Fe2Zr2CSi2 in C2/m was studied in PET-OMat-S (machine-learned potential), where its average volume per atom equals 13.7 Å³/atom. Cr2In4Se7S in Cm was studied in DFT-PBEsol, where its average volume per atom equals 24.1 Å³/atom. Within DFT-PBEsol, WInO4 in Pmmm is found to have an average volume per atom of 12.2 Å³/atom. Within DFT-r2SCAN, Sr2Cu2ScAlN2 in Imma is found to have an average volume per atom of 18.6 Å³/atom. RhPdZnAl in P4mm was studied in DFT-PBEsol, where its average volume per atom equals 13.5 Å³/atom. Within rev-vdW-DF2, 3R-MoS2 in R3m is found to have an average volume per atom of 17.8 Å³/atom. In the lab, MoS2 (R3m) shows a volume of 17.68 Å³/atom (diffraction). Hf5Ti3Zn2 in Amm2 was studied in PET-MAD-S 1.6 (machine-learned potential), where its average volume per atom equals 19.2 Å³/atom. KAu in Pm-3m was studied in DFT-PBEsol, where its average volume per atom equals 29.1 Å³/atom. Within DFT-PBEsol, Al3Sb2As in Cmcm is found to have an average volume per atom of 21.4 Å³/atom. Within MACE-MPA-0 (machine-learned potential), Mn3ReAl2 in Amm2 is found to have an average volume per atom of 12.6 Å³/atom. W2GeSi3 in P2_1/m was studied in PET-OMAD-S (machine-learned potential), where its average volume per atom equals 13.8 Å³/atom. Y2PtAg in P4/mmm was studied in PET-OMAD-S (machine-learned potential), where its average volume per atom equals 21.7 Å³/atom.